First-principles data

RuLiO2 (#58) was studied in r²SCAN, where its volume per atom equals 8.7 A^3/atom.
Within r²SCAN, Au2PtBa3 (#65) is found to have a volume per atom of 30.3 A^3/atom.
Within r²SCAN, Pd2NiY8 (#12) is found to have a volume per atom of 26.1 A^3/atom.
Within r²SCAN, AlPt3Sr2Si4 (#115) is found to have a volume per atom of 18.5 A^3/atom.
Within r²SCAN+rVV10, IrLa6Cl11 (#12) is found to have a volume per atom of 27.7 A^3/atom.
Within r²SCAN, CuLaBaO3 (#63) is found to have a volume per atom of 19.0 A^3/atom.
Within r²SCAN+rVV10, SnGe2Se3 (P21/m) is found to have a volume per atom of 24.5 A^3/atom.
Within r²SCAN, Fe6GaB2 (Immm) is found to have a volume per atom of 10.4 A^3/atom.
Within r²SCAN, Y6AsP5 (C2/m) is found to have a volume per atom of 23.2 A^3/atom.
Within r²SCAN+rVV10, C10H12CdN10O12 (P-1) is found to have a volume per atom of 9.4 A^3/atom. Experimentally, it has a volume of 10.02 Å³/atom (295 K, diffraction).
Within r²SCAN, CsRb(ClO3)2 (C2/c) is found to have a volume per atom of 21.2 A^3/atom.
C20H14Cl2 (#14) was studied in r²SCAN+rVV10, where its volume per atom equals 10.0 A^3/atom.
Within r²SCAN, Fe21Zr2B6 (#225) is found to have a volume per atom of 10.9 A^3/atom.
C14H18F2N6O6 (P-1) was studied in r²SCAN+rVV10, where its volume per atom equals 8.7 A^3/atom. In experiments on it, the volume is 9.21 Å³/atom (100 K, diffraction).
Within r²SCAN+rVV10, La4Bi2N2S (C2/m) is found to have a volume per atom of 27.7 A^3/atom.
MgZn5 (P6/mmm) was studied in r²SCAN, where its volume per atom equals 15.9 A^3/atom.
Y3As2 (#62) was studied in r²SCAN+rVV10, where its volume per atom equals 24.9 A^3/atom.
Within r²SCAN+rVV10, AgLaTeSe (#14) is found to have a volume per atom of 26.6 A^3/atom.
Within r²SCAN+rVV10, C15H9F9Sn (P-1) is found to have a volume per atom of 10.8 A^3/atom.
Within r²SCAN, GaAg6Ca12 (#204) is found to have a volume per atom of 30.2 A^3/atom.
KCsSeS (#156) was studied in r²SCAN+rVV10, where its volume per atom equals 36.9 A^3/atom.
Within r²SCAN, K2RuO5H2 (#19) is found to have a volume per atom of 14.0 A^3/atom. In experiments on it, the volume is 14.28 Å³/atom (diffraction).
Y9Mg5Ni4 (P4/mmm) was studied in r²SCAN, where its volume per atom equals 24.2 A^3/atom.
Ca2Rh3PtGe4 (P-4m2) was studied in r²SCAN, where its volume per atom equals 17.9 A^3/atom.
HfTa2NbC4 (P2/m) was studied in r²SCAN, where its volume per atom equals 11.4 A^3/atom.
Within r²SCAN+U, CrMgF4 (#15) is found to have a volume per atom of 11.8 A^3/atom.
HgCd3As2Br2 (Pmma) was studied in r²SCAN+rVV10, where its volume per atom equals 29.7 A^3/atom.
In3AgY2 (#69) was studied in r²SCAN, where its volume per atom equals 24.4 A^3/atom.
GaZn3Hf2 (#69) was studied in r²SCAN, where its volume per atom equals 16.5 A^3/atom.
Pt5PdTe12 (#12) was studied in r²SCAN+rVV10, where its volume per atom equals 26.2 A^3/atom.
Al3AuCa (#107) was studied in r²SCAN, where its volume per atom equals 20.1 A^3/atom.
HgYbO2 (#166) was studied in r²SCAN, where its volume per atom equals 16.9 A^3/atom.